## anatase-type tin dioxide
HSE06 results
ρ: 6.167 g/cm³
average nearest-neighbor distance: 2.051 Å
unit-cell parameter a: 3.988 Å
c-axis length: 10.21 Å
shortest Sn–X distance (X any atom): 2.051 Å
measured: SnO2 (cassiterite, P42/mnm): density = 6.9 g/cm³ (specific gravity)

## Rh<sub>5</sub>Ru (Cmmm)
r2SCAN results
lowest optical phonon frequency at Γ (imaginary shown as negative): 154.1 cm⁻¹

## Zn2STe (P-4m2)
PET-OMAD-S+D3(BJ) (machine-learned potential) results
average volume per atom: 23 Å3/atom

## GeIr (P2<sub>1</sub>3)
PBEsol results
ρ: 15.28 g/cm³
average nearest-neighbor distance: 2.553 Å
unit-cell parameter a: 4.865 Å
avg. NN distance at the Ir site (13 neighbors): 2.799 Å

## monoclinic hafnium oxide (P2<sub>1</sub>/c), under 2 GPa pressure
r2SCAN results
remark: without LO-TO splitting
highest Γ-point phonon frequency: 776 cm⁻¹
measured: HfO2 (P21/c) at ambient pressure: highest zone-centre phonon = 773 cm⁻¹ (Raman scattering)

## PPdSr (P-6m2)
r2SCAN results
ρ: 5.644 g/cm³
average nearest-neighbor distance: 2.681 Å
unit-cell parameter a: 4.131 Å
c-axis length: 4.479 Å
avg. NN distance at the Pd site (3 neighbors): 2.385 Å

## YScAl2O6 (R-3)
r2SCAN results
low-frequency dielectric constant: 15

## ordered Mg<sub>0.5</sub>Zn<sub>0.5</sub>S<sub>0.5</sub>Se<sub>0.5</sub> (Pmm2), under 2 GPa pressure
DD-r2SCANH results
calculated minimum direct band gap: 3.894 eV

## Br<sub>2</sub>ClTl<sub>3</sub> (P-3m1)
r2SCAN results
remark: doubtful
harmonic mean of the directional hole effective masses: 0.443 m0

## Rb$_2$LiAlF$_6$ (Fm$\bar{3}$m, #225)
PET-MAD-S 1.6 (machine-learned potential) results
average volume per atom: 13 Å3/atom

## B<sub>2</sub>MgRh<sub>2</sub> (I4/mmm)
PBEsol results
B<sub>0</sub>: 208 GPa

## zinc tantalate (P4<sub>2</sub>/mnm), uniaxial ε_[001] = +3%, ε<sub>⊥</sub> = 0
PBEsol results
remark: without LO-TO splitting
highest Γ-point phonon frequency: 854 cm⁻¹

## Zr3AgZn2 (P4/mmm)
MACE-MPA-0 (machine-learned potential) results
elastic stiffness constant C<sub>44</sub>: 63.30 GPa
VRH Poisson's ratio: 0.341
v<sub>L</sub> (polycrystal): 4.335 km s⁻¹
S-wave velocity of the polycrystalline material: 2.131 km s⁻¹
Θ<sub>D</sub> (elastic): 266.4 K

## Al<sub>3</sub>CuLa<sub>2</sub> (Cm)
PBEsol results
lowest optical phonon frequency at Γ (imaginary shown as negative): 72.69 cm⁻¹

## Cu<sub>3</sub>Y<sub>2</sub>Zn (R-3m), in the Y<sub>2</sub>Ir<sub>3</sub>Zn lattice
r2SCAN results
ρλ along the c-axis: 10.03 10⁻¹⁶ Ω m²

## rock-salt TaC (Fm-3m)
M06-SX results
electronic density of states near the Fermi level (within about 0.4 eV): 0.224 states/eV per atom